Calculated properties

1. MgZn₄O₅ (space group R3m, No. 160), +1.5% biaxial strain in the (0001) plane: PBE cell volume per atom 13 Å3/atom
2. ScInN₂ (space group P4/mmm, No. 123), -2% uniaxial strain along [110]: PW91 (remark: without LO-TO splitting) highest optical phonon frequency at Γ 484 1/cm
3. Ru₇Pt (space group P4/mmm, No. 123): LDA cell volume per atom 14 Å3/atom
4. K₂Ge₂Cl₃Br₃ (space group P-4m2, No. 115): PBEsol ΔHf -1.2 eV atom⁻¹
5. Nb3CN2 (space group P-3m1), +2.4% biaxial strain in the (0001) plane: PET-MAD-S 1.6 (machine-learned potential) strain energy 8.565 meV/atom, average in-plane normal stress (+ tensile, − compressive) 5.451 GPa
6. CaFe₂P₂ (space group I4/mmm, No. 139): PBEsol lattice parameter a 3.793 Å, lattice constant c 9.642 Å, density 5.118 g cm⁻³, mean nearest-neighbour distance 2.345 Å; vs experiment: a = 3.855, c = 9.985 Å
7. PdRhCo₄Pt₂ (space group P2/m, No. 10): PBEsol density 13.57 g cm⁻³, mean nearest-neighbour distance 2.593 Å, lattice parameter a 4.583 Å, b-axis length 2.643 Å, lattice constant c 8.575 Å, conventional unit cell angle β 100.2 degrees
8. sodium sulphide (space group P6₃/mmc, No. 194): PBE second-order elastic constant C11 48.72 GPa, second-order elastic constant C12 48.50 GPa, second-order elastic constant C13 14.37 GPa, second-order elastic constant C33 29.00 GPa, second-order elastic constant C44 17.89 GPa
9. BaSrRu2O6 (space group Imm2): PBE longest center-to-vertex distance in the Ba coordination polyhedron 3.052 Å
10. wurtzite GaN (space group P63mc), +2% uniaxial strain along [0001]: PBEsol strain energy 4.765 meV/atom, axial stress under uniaxial loading (tensile positive) 6.907 GPa
11. HfTa (space group Cmmm, No. 65): LDA (VWN) density of states N(E) averaged over approximately EF ± 0.2 eV 1.704 states/eV per atom
12. Sc2Ta2Al3 (space group P6/mmm): PBEsol density of states N(E) averaged over approximately EF ± 0.2 eV 0.583 states/eV per atom
13. SrCaNCl (space group R3m), +2.4% biaxial strain in the (0001) plane: PET-OMAD-S (machine-learned potential) cell volume per atom 21 Å3/atom
14. In₅Al₂P₂As₅ (space group R3m, No. 160): MACE-MPA-0 (machine-learned potential) second-order elastic constant C44 21.44 GPa, Voigt-Reuss-Hill Poisson ratio ν_VRH 0.321, theoretical Vickers hardness (Hv, empirical model) 3.756 GPa, longitudinal sound velocity vl (polycrystalline) 4.478 km/s, aggregate shear-wave velocity VS 2.301 km/s, elastic Debye temperature θD 256.1 K
15. Ti₃NbSi₈ (space group Cm, No. 8): PBE density of states N(E) averaged over approximately EF ± 0.4 eV 0.352 states/eV per atom
16. MnP-type palladium monogermanide (space group Pnma, No. 62): PET-OMAD-S (machine-learned potential) cell volume per atom 16 Å3/atom; vs experiment: volume = 15.75 Å³/atom (diffraction)
17. Ni3GeSi2 (space group Pm), +2% uniaxial strain along [001]: r²SCAN (remark: doubtful: the k-mesh, or the interpolation on it, may be too coarse) strain energy 1.523 meV/atom, axial stress under uniaxial loading (tensile positive) 1.618 GPa
18. MoSSe (space group P6₃mc, No. 186): PBE+D3(BJ) ΔHf -0.8 eV atom⁻¹
19. NaCl-type lanthanum phosphide: PBE cell volume per atom 28 Å3/atom; vs experiment: volume = 27.18 Å³/atom (diffraction)
20. NiCu5Al2 (space group R-3m): WC cell volume per atom 12 Å3/atom
21. GeSi₃O₈ (space group C2, No. 5): SevenNet-0+D3(BJ) (machine-learned potential) cell volume per atom 14 Å3/atom
22. BiTaC2 (space group R3m): PBE+D3(BJ) (remark: without LO-TO splitting) highest optical phonon frequency at Γ 731 1/cm
23. γ-nickel: r²SCAN density of states N(E) averaged over approximately EF ± 0.2 eV 1.248 states/eV per atom, avg. Fermi velocity vF 3.519 10⁵ m/s, spin polarisation near the Fermi level -77.07 %, GH 109.2 GPa, polycrystalline Young's modulus (Hill) 280.8 GPa, second-order elastic constant C11 311.7 GPa; vs experiment: shear modulus = 78 GPa (approximate value), Young's modulus = 210 GPa (298 K), C11 = 247 GPa (fcc)
24. MgZn₃Sn₂Si₂N₈ (space group C2, No. 5), +2.4% uniaxial strain along [100], other dimensions held: PBE computed min. direct gap 1.365 eV